compound	symmetry	system	measured	functional	remark	result
intermetallic CuInAl(110) surface	#216	4.3 Å film	-	PBE	doubtful	density of states within about 0.2 eV of the Fermi level 0.441 states/eV per atom
Sn<sub>2</sub>STe(11-20) surface	#166	6.4 Å film	-	PBEsol	-	mean distance to the nearest neighbour 2.829 Å; distance between the film's outermost nuclei 4.358 Å; shortest distance between two atoms 2.725 Å
MgZn3S4	P3m1	-	Zn0.75Mg0.25S (alloy, P63mc): band gap = 3.95 eV (film, 300 K, optical transmission)	GLLB-SC	-	calculated smallest direct gap 4.026 eV
B32 LiZn(111) surface	-	7.0 Å film	-	PBE	-	work function 2.9 eV
intermetallic AgCd	#187	-	-	PBE	-	density of states within about 0.2 eV of the Fermi level 0.309 states/eV per atom; mean Fermi velocity 12.40 10⁵ m/s
hcp Ir	P63/mmc	(0001) surface, 6.7 Å film	-	PBE	-	density of states within about 0.2 eV of the Fermi level 1.631 states/eV per atom
β-Cu<sub>2</sub>HgI<sub>4</sub>(101) surface	#121	11.1 Å film	-	PBE	-	electron affinity 4.3 eV
ZrRuNiSi2	I-4m2	(100) surface, 7.7 Å film	-	SevenNet-0 (machine-learned potential)	-	surface energy 1.6 J/m²
FeB	-	(010) film, about 7 Å thick	-	r2SCAN	-	magnetic moment 1.0 μB per atom
hafnium oxide HfO<sub>2</sub>	-	(001) slab, about 10 Å thick, with Se for the outermost O	-	PBE	-	calculated smallest direct gap 2.478 eV
iridium cobalt silicide IrCoSi<sub>2</sub>	#4	-	-	SevenNet-l3i5 (machine-learned potential)	-	formation energy -0.6 eV per atom
Mg<sub>2</sub>Zn<sub>2</sub>S<sub>3</sub>Te	#38	-	-	LDA	-	volume 23 Å³ per atom
Cu	Fm-3m	Ag substituting for Cu, 1 in 27	-	TPSS	-	density of states within about 0.4 eV of the Fermi level 0.295 states/eV per atom
3R-MoSSe	#160	2D form, 3 layers	-	PBE+D3(BJ)	-	mean distance to the nearest neighbour 2.446 Å; height between the outermost atoms 15.58 Å; mean spacing of the layers 6.168 Å
hafnium titanium nitride HfTiN<sub>2</sub>	#129	(100) surface, 9.4 Å film	-	PET-OMAD-S (machine-learned potential)	-	surface energy 2.8 J/m²
magnesium titanium oxide MgTiO<sub>3</sub>	#155	-	MgTiO3 (R-3): density = 3.85 g/cm³	PBEsol	-	density 3.928 g/cm³; mean distance to the nearest neighbour 1.968 Å; lattice constant a 5.084 Å; lattice constant c 13.62 Å; mean distance from Ti to its 6 nearest neighbours 1.971 Å
GeSi<sub>3</sub>	#26	Sb replacing Ge (SbGe), 1 in 8	-	PBEsol	-	substitution energy 1.0 eV
indium gallium sulfide InGaS<sub>2</sub>	#31	(100) surface, 3.8 Å film	-	PBE	-	calculated band gap 1.2 eV
barium strontium bismuth chloride BaSrBiCl	#123	(110) surface, 6.6 Å film	-	r2SCAN	-	surface energy 0.2 J/m²
MgSiN<sub>2</sub>(11-20) surface	#156	7.8 Å film	MgSiN2 (Pna21): smallest direct gap = 6.35 eV (film, optical transmittance)	HSE06@PBE	-	calculated smallest direct gap 2.976 eV
Mo<sub>2</sub>S<sub>2</sub>TeSe	#156	neutral Se monovacancy (VSe) (site 2 of 2), 36-atom cell	-	rev-vdW-DF2	-	mean outward shift of the defect site's first shell of neighbours 0.001 Å; largest shift of a host atom 0.058 Å
intermetallic TiZnGa<sub>2</sub>	#123	-	-	LDA	-	density of states within about 0.4 eV of the Fermi level 0.342 states/eV per atom
rubidium tantalum oxide Rb<sub>3</sub>TaO<sub>8</sub>	#121	-	-	r2SCAN	-	formation energy -1.6 eV per atom
GeTiO3	R-3	sheet, 2 layers	-	r²SCAN+rVV10	doubtful: the cells may differ in a second way, such as a distortion that only some of them made, so their differences needn't come from the stated change	mean distance to the nearest neighbour 1.924 Å; mean spacing of the layers 6.481 Å
2H-ZnS(11-20) surface	-	7.7 Å film	-	PBE+D3(BJ)	doubtful: it includes the strain energy of another functional's geometry	surface energy 0.7 J/m²
intermetallic InAuPdSn(11-20) surface	#156	4.2 Å film	-	r2SCAN	-	work function 4.4 eV
WMoSeSTe<sub>2</sub>	#156	As replacing Se (AsSe), 1 in 4	-	LDA	doubtful: it includes the strain energy of another functional's geometry	substitution energy 1.3 eV
3R-MoTe2	R3m	sheet, 1 layer	MoTe2 (P63/mmc): ionisation energy = 4.9 eV ((0001) face, photoemission)	PBE0@PBE	-	ionization energy 5.4 eV
intermetallic Fe<sub>2</sub>CoNi(110) surface	#47	6.2 Å film	-	PBE	-	work function 4.8 eV
HgZn3S2Te2	Cm	Br substituting for Te (next to 1 Hg and 3 Zn), 25% Br	-	PBEsol	doubtful	lattice constant b 4.088 Å; lattice constant c 7.089 Å; change in volume per atom -0.133 %
intermetallic CoFe(110) surface	#221	4.0 Å film	-	r2SCAN	-	work function 4.7 eV
Li2HfWO6	R3	-	-	PBE	-	lattice constant a 5.207 Å; lattice constant c 13.94 Å; density 7.186 g/cm³; mean distance to the nearest neighbour 1.966 Å; mean distance from Li to its 3 nearest neighbours 2.057 Å